GGA-PBEsol predicts that hexagonal Y2O3 (space group P-3m1) has a calculated direct gap Eg,dir of 4.532 eV. Measurements on Y2O3 (Ia-3) find a band gap of 5.6 eV (approximate).

GGA-PBE gives rhombohedral In3Al2P5 (space group R3m) a calculated direct gap Eg,dir of 1.178 eV. In the lab, In3Al2P5 (alloy, P63mc) shows a band gap of 2.23 eV (nanostructure, 300 K, photoluminescence).

HSE gives SrSc2TiO6 (space group R32) a calculated direct gap Eg,dir of 3.687 eV.

HSE06@PBE gives Hf3ZrSe8 (space group Pmm2) a calculated direct gap Eg,dir of 1.144 eV.

HSE06@PBE predicts that monoclinic HfZrO4 (space group Pc) has a calculated direct gap Eg,dir of 5.785 eV.

PBE0 gives monoclinic SrMgZnN2 (space group P2/c) a calculated direct gap Eg,dir of 2.844 eV.

HSE gives trigonal W2Mo2S3Se5 (space group P3m1) a calculated direct gap Eg,dir of 0.988 eV.

GW (G0W0 from PBE) predicts that ZrTiO4 (space group I-4m2) (+1.6% biaxial strain in the (001) plane) has a calculated direct gap Eg,dir of 3.920 eV. Measurements on unstrained ZrTiO4 (alloy, Pbcn) find a band gap of 3.65 eV (diffuse reflectance at room temperature).

GGA-PBE predicts that willemite-II Si3N4 has a calculated direct gap Eg,dir of 4.264 eV. In the lab, Si3N4 (cubic spinel, Fd-3m) shows a band gap of 4.8 eV (powder, soft X-ray absorption and emission spectroscopy).

GW (G0W0 from PBE) gives trigonal GaBNP (space group P3m1) (at 15 GPa) a calculated direct gap Eg,dir of 1.685 eV.

PBE0@PBE predicts that cubic perovskite YAlO3 (space group Pm-3m) (at 7.5 GPa) has a calculated direct gap Eg,dir of 6.124 eV.

SCAN predicts that orthorhombic Na2TaNbO6 (space group Pmm2) has a calculated direct gap Eg,dir of 2.554 eV.